Computed values

At the Stillinger-Weber (force field) level, alpha-GaN ((0001) biaxial strain, ε = +0.75%) shows a strain energy of 1.652 meV per atom and a direction-averaged in-plane stress σ_ip (positive for tension) of 3.048 GPa.

At the PBE level, Co₉Rh₂Ir (P-62m) ((0001) biaxial strain, ε = +1.5%) shows an a-axis length of 4.569 angstrom, a lattice constant c of 8.117 angstrom, a density of 10.51 g/cm3, a mean nearest-neighbour (NN) spacing of 2.502 angstrom, a d_min(Rh–first shell) of 2.609 angstrom and a distance from Rh to its farthest first-shell neighbor of 2.638 angstrom.

According to PBEsol, Ge₇Sn (P3m1) ((0001) biaxial strain, ε = +2%) has a strain energy of 7.897 meV per atom and a direction-averaged in-plane stress σ_ip (positive for tension) of 2.655 GPa.

According to PBE, NbAlO₄ (P-4m2) (same cell size and shape as ScNbO₄) has a mean nearest-neighbour (NN) spacing of 1.945 angstrom and an Al-site bond length averaged over the 4 nearest neighbours of 1.952 angstrom.

At the HSE06@PBE level, SnGeO4 (P2/c) (+2% biaxial strain in the (001) plane, other dimensions held) shows a calculated E_g^dir of 2.419 eV.

At the PBE level, Co₃SrO₄ (Pm-3m) shows a magnetic moment of 1.1 μB per atom.

At the PET-OMAD-S+D3(BJ) (machine-learned potential) level, Al4Te2SeS (P3m1) shows a VRH shear modulus G of 23.00 GPa, a VRH Young's modulus of 56.73 GPa, a single-crystal elastic constant C11 of 86.07 GPa, a single-crystal elastic constant C12 of 23.03 GPa, a single-crystal elastic constant C13 of 13.55 GPa and a single-crystal elastic constant C33 of 56.14 GPa.

Experimentally, SnSb2Te4 (R-3m) has a formation enthalpy of -143.6 kJ/mol (298 K, EMF measurements). According to PBEsol, SnSb₂Te₄ (I-4m2) has an E_f of -0.1 eV atom⁻¹.

Experimentally, ScLaO3 (Pnma) has a band gap of 6.0 eV (onset of optical conductivity). At the WC level, ScLaO₃ (P3m1) shows a calculated E_g^dir of 3.781 eV.

As measured, unstrained TiS2 (P-3m1) has a density of 3.22 g/cm³ (293 K). According to rVV10, TiS2 (P63/mmc) (-1.5% uniaxial strain along [0001]) has an a-axis length of 3.379 angstrom, a lattice constant c of 11.78 angstrom, a density of 3.192 g/cm3, a mean nearest-neighbour (NN) spacing of 2.462 angstrom, a d_min(Ti–first shell) of 2.462 angstrom and a distance from Ti to its farthest first-shell neighbor of 2.462 angstrom.

At the LDA level, Mg₄Cd₃O₇ (Imm2) (ε_[010] = +1%, uniaxial) shows an electron band mass of 0.23 m₀.

According to PBEsol, VTiO₄ (Cmmm) (ε_[001] = +0.5%, uniaxial) has a density of states within about 0.2 eV of the Fermi energy of 0.478 states/eV per atom, a spin polarization near the Fermi level of 98.13 %, a maximum spin magnetic moment on a single atom of 0.737 μ_B, a strain energy of 0.315 meV per atom and a stress along the uniaxial loading direction (positive for tension) of 1.936 GPa.

Experimentally, HfSrO3 (Pm-3m) has a band gap of 6.1 eV (cubic perovskite). At the LDA level, cubic HfSrO₃ (Pm-3m) shows a calculated band gap E_g of 3.6 eV.

According to PBEsol, orthorhombic MgGeN₂ (ε_[010] = +1%, uniaxial) has a harmonic mean of the directional hole effective masses of 0.560 m₀, a strain energy of 0.645 meV per atom and a stress along the uniaxial loading direction (positive for tension) of 1.829 GPa.

At the PBEsol level, YSc2AlN4 (Pm) shows a harmonic mean of the directional hole effective masses of 0.515 m₀.

At the PBEsol level, HgPbSSe (R3m) shows an E_f of -0.3 eV atom⁻¹.

According to PET-OMAD-S (machine-learned potential), PbGe₉ (Cm) (remark: without LO-TO splitting) has an ω_max(Γ) of 272 1/cm.

According to vdW-DF, Co₃FeY₂B₄ (C222) (ε_[001] = +2.4%, uniaxial) has an atomic volume of 13 Å³ per atom.

Measurements on BAs (F-43m) find a smallest direct gap of 4.12 eV (zinc blende, 300 K, spectroscopic ellipsometry). At the B3LYP level, cubic BAs (F-43m) shows a calculated E_g^dir of 4.710 eV.

At the PBE level, Sn₃Ge₃N₈ (Pm) ((100) biaxial strain, ε = +1.5%) shows a strain energy of 3.423 meV per atom and a direction-averaged in-plane stress σ_ip (positive for tension) of 2.793 GPa.

According to LDA, Cs3AgO (P63/mmc) (-1% biaxial strain in the (10-10) plane) has a calculated E_g^dir of 1.247 eV.

At the PBEsol level, SnSi₂O₆ (C2) shows a density of 3.533 g/cm3, a mean nearest-neighbour (NN) spacing of 1.662 angstrom, an a-axis length of 9.198 angstrom, a lattice parameter b of 4.869 angstrom, a lattice constant c of 5.687 angstrom and a conventional unit-cell parameter β of 90.69 °.

At the PBEsol level, Ga₃In₃N₄Sb₂ (Cm) shows a d_min(In–first shell) of 2.146 angstrom and a distance from In to its farthest first-shell neighbor of 2.219 angstrom.

According to PBEsol+U, goethite (HFeO2) (Pnma) (+1% biaxial strain in the (010) plane) has a calculated E_g^dir of 1.894 eV.

Experiment gives Fe (bcc, Im-3m) a bulk modulus of 173 GPa. According to PBE, Fe (Fm-3m) (remark: doubtful) has a B_0 of 286 GPa.

At the GFN1-xTB (tight binding) level, B8N7Sb (Fmm2) (remark: doubtful: the gap is so narrow that the bands may be crossed or inverted) shows a calculated E_g^dir of 0.894 eV.

At the PET-OMat-S (machine-learned potential) level, GeSi₂O₆ (C2) shows an atomic volume of 14 Å³ per atom.

At the PBE level, CuBiSrS₃ (Cmcm) (remark: doubtful: it includes the strain energy of another functional's geometry) shows an E_f of -0.9 eV atom⁻¹.

At the PBEsol level, Te₁₁Se (C2) shows an a-axis length of 14.86 angstrom, a lattice parameter b of 8.596 angstrom, a lattice constant c of 5.903 angstrom, a density of 6.528 g/cm3, a mean nearest-neighbour (NN) spacing of 2.840 angstrom and a conventional unit-cell parameter β of 90.14 °.

At the PET-OMAD-S (machine-learned potential) level, TeSe₃ (P4/mmm) (ε_[001] = +1.6%, uniaxial) shows a lowest zone-centre optic mode frequency (negative when imaginary) of 60.34 1/cm.

At the LDA+U level, GeSiO4 (F-43m) shows a calculated band gap E_g of 3.9 eV.

At the r2SCAN level, Zn₃MgO₄ (Cc) shows a harmonic mean of the directional hole effective masses of 0.796 m₀.